DFT results

DFT-PBEsol run on rhombohedral LiNi2Al4 [R-3m] finished: volume = 13.4 Å³/atom
DFT-r2SCAN run on TaB2 [I41/amd] finished: volume = 9.1 Å³/atom; vs observed: TaB2 (P6/mmm): volume = 8.93 Å³/atom (diffraction)
rev-vdW-DF2 run on rhombohedral diantimony tritelluride finished: volume = 32.7 Å³/atom; vs observed: volume = 31.24 Å³/atom (diffraction)
revTPSS run on tetragonal K4NaBa [P4mm] finished: volume = 66.2 Å³/atom
r2SCAN+rVV10 run on rhombohedral KLuPt2 [R-3m] finished: volume = 26.1 Å³/atom
DFT-r2SCAN run on rhombohedral Mg2Pt3O8 [R-3m] finished: volume = 11.7 Å³/atom
DFT-r2SCAN run on ScTi3C3 [Pm-3m] finished: volume = 12.1 Å³/atom
r2SCAN+rVV10 run on pyrochlore praseodymium stannate finished: volume = 13.7 Å³/atom
DFT-PBEsol run on B1 barium polonide finished: volume = 44.3 Å³/atom
r2SCAN+U run on PbBiFeHfO6 [R3] finished: volume = 13.4 Å³/atom
DFT-r2SCAN run on tetragonal Ni5Ag7Zn2Al2Ge2 [P4/mmm] finished: volume = 14.4 Å³/atom
DFT-r2SCAN run on orthorhombic silicon(IV) sulfide [Pna21] finished: volume = 22.1 Å³/atom; vs observed: SiS2 (I-42d): volume = 21.34 Å³/atom (diffraction)